When the Cr-Fe-Al compound CrFe5Al2 [I4/mmm, No. 139] (under uniaxial strain of +2.4% in the [001] direction, other dimensions fixed) is calculated with r2SCAN meta-GGA (remark: doubtful: it relaxed to a cell whose proportions differ from the given one's by over 8%), the electronic DOS in a window of about ±0.2 eV centered on the Fermi energy is 0.620 states/eV per atom, the spin polarization near EF is -13.15 %, the highest spin moment of any atom is 2.819 μ_B, the μ_orb of the most magnetic element is 0.054 μ_B, the strain energy is 13.10 meV/atom and the uniaxial stress (tension positive) is 7.999 GPa.

When the Cu-Fe-Co-Ni compound CuFe2CoNi [P4mm, No. 99] is calculated with r2SCAN meta-GGA, the total magnetic moment per atom is 1.6 μ_B/atom.

When ordered Hf0.8Zr0.2S2 [C2/m, No. 12] ([010], [001] shear strain component = +1.5%) is calculated with evGW0@r²SCAN, the calculated Eg is 2.0 eV.

When Mg2S3TeZn2 [Pmmm, No. 47] is calculated with rev-vdW-DF2, the average volume per atom is 19 Å^3/atom.

We ran GW (G0W0 from r²SCAN) on Li2CdGeSe3Te [Cm] and found that its calculated Eg is 2.4 eV.

We ran r²SCAN+rVV10 on the Sc-Au-Cu compound Sc3Au2Cu [P-3m1, No. 164] and found that its average volume per atom is 18 Å^3/atom.

We ran DFT-LDA on defect chalcopyrite CdAl2Se4 [I-4] (+1.6% biaxial strain in the (001) plane) and found that its average volume per atom is 25 Å^3/atom. Experimentally, unstrained CdAl2Se4 (I-4) has a volume of 25.20 Å³/atom (diffraction).

We ran DFT-LDA on ZnNiN (zinc nickel nitride) [P4/mmm, No. 123] and found that its Fermi velocity averaged over the Fermi surface is 2.925 10⁵ m/s.

We ran r²SCAN+SOC on the Ba-Bi compound BaBi2 [Cmcm, No. 63] and found that its formation enthalpy is -0.8 eV per atom.

We ran r2SCAN meta-GGA on Lu3AlO6 [Cmc21] (+1.2% biaxial strain in the (100) plane) and found that its strain energy is 3.216 meV/atom and its average in-plane stress (tensile positive) is 4.106 GPa.

When CuZnInO3 (copper zinc indium oxide) [P3m1, No. 156] is calculated with r²SCAN+D3(BJ), the formation enthalpy is -1.2 eV per atom.

When YScSe (yttrium scandium selenide) [P4/nmm, No. 129] is calculated with SG4, the calculated Eg is 0.0 eV.

We ran HSE06 hybrid DFT on KBi2NbO6 (potassium bismuth niobium oxide) [R3, No. 146] (remark: doubtful: it includes the strain energy of another functional's geometry) and found that its formation enthalpy is -1.8 eV per atom.

When CaMgPd2Si2 (calcium magnesium palladium silicide) [P-3m1, No. 164] (uniaxially strained by +1% along [11-20]) is calculated with r2SCAN meta-GGA, the average volume per atom is 18 Å^3/atom.

When As2HfSb2Zr3 [P3m1, No. 156] is calculated with r2SCAN meta-GGA (remark: doubtful), the electronic DOS in a window of about ±0.2 eV centered on the Fermi energy is 0.251 states/eV per atom.

We ran PBEsol+DMFT on the Ni-Ag compound NiAg6 [I4/mmm, No. 139] and found that its maximum PM-phase persistent d-shell moment is 0.388 μ_B, its largest instantaneous d-shell moment m_inst is 0.997 μ_B and its quasiparticle mass enhancement is 1.724.